First-principles data

## WMoN₂ (No. 164), -1% (0001) biaxial strain
DFT-PBE results
mean atomic volume: 10.0 Å^3/atom

## NbMoAs2 (Pmm2), +1% biaxial strain in the (010) plane
PET-OMAD-S (machine-learned potential) results
mean atomic volume: 16.6 Å^3/atom

## hcp gold, +1.6% (11-20) biaxial strain
PET-OMat-S (machine-learned potential) results
mean atomic volume: 18.1 Å^3/atom
lab value: unstrained Au (P63/mmc): volume = 17.77 Å³/atom (diffraction)

## Tl₂VCS (No. 187), ferromagnetic
SCAN results
remark: doubtful
mean atomic volume: 20.4 Å^3/atom

## alpha2-Ti₃Ga, +0.75% (0001) biaxial strain
DFT-r2SCAN results
mean atomic volume: 16.3 Å^3/atom
lab value: unstrained Ti3Ga (P63/mmc): volume = 16.54 Å³/atom (diffraction)

## IrWO₅ (No. 38)
DFT-PBE results
mean atomic volume: 13.4 Å^3/atom

## Ba2SnPbO6 (P4/mmm), at 10 GPa
PBE+D3 results
mean atomic volume: 14.4 Å^3/atom

## Zn₂As₂O₇ (zinc pyroarsenate) (No. 12)
DFT-PBEsol results
mean atomic volume: 11.8 Å^3/atom
lab value: Zn2As2O7 (C2/c): volume = 12.13 Å³/atom (240 K, diffraction)

## Mn₃Co₂O₅ (No. 166), -1.5% (11-20) biaxial strain
CHGNet 0.3.0 (machine-learned potential) results
mean atomic volume: 10.6 Å^3/atom

## Sn₂GeSiO₈ (No. 47)
DFT-PBE results
mean atomic volume: 10.8 Å^3/atom

## corundum-type gallium(III) oxide, -1.5% (11-20) biaxial strain
PET-OMat-S (machine-learned potential) results
mean atomic volume: 9.9 Å^3/atom
lab value: unstrained Ga2O3 (C2/m): volume = 10.44 Å³/atom (273 K, diffraction)

## TiMoGe₂ (No. 187), +1.6% (0001) biaxial strain
SevenNet-l3i5 (machine-learned potential) results
mean atomic volume: 16.5 Å^3/atom

## SrZrN₂ (No. 166), -1.6% (0001) biaxial strain
DFT (LDA) results
mean atomic volume: 13.5 Å^3/atom

## Ge2Bi2Se2Te3 (Cm)
DFT-PBEsol results
mean atomic volume: 29.4 Å^3/atom

## cubic perovskite calcium tin oxide
SCAN results
mean atomic volume: 12.9 Å^3/atom
lab value: volume = 10.97 Å³/atom (diffraction)

## Ba3ZrSn2O9 (Cmmm)
DFT-PBEsol results
mean atomic volume: 14.2 Å^3/atom

## Sb₄Ga₃P₅As₂ (No. 160)
PET-OMAD-S (machine-learned potential) results
mean atomic volume: 27.2 Å^3/atom

## Hf₃TaTi₂N₆ (No. 12)
DFT-r2SCAN results
mean atomic volume: 10.8 Å^3/atom

## Li2TaNbO6 (R3), at 6 GPa
DFT-PBEsol results
mean atomic volume: 10.4 Å^3/atom

## AlGaHfMoO₈ (No. 8), +1.2% (010) biaxial strain
vdW-DF-C09 results
mean atomic volume: 12.6 Å^3/atom

## TiWO₅ (No. 6), external pressure of 5 GPa
DFT-r2SCAN results
mean atomic volume: 11.6 Å^3/atom

## Pb3Zr2O7 (I4/mmm)
SevenNet-l3i5 (machine-learned potential) results
mean atomic volume: 15.7 Å^3/atom

## WMoS₃Se (No. 156), +1.5% (0001) biaxial strain
MACE-MPA-0+D3(BJ) (machine-learned potential) results
mean atomic volume: 18.8 Å^3/atom

## InGa₂P₃ (No. 119)
DFT-PBEsol results
mean atomic volume: 21.8 Å^3/atom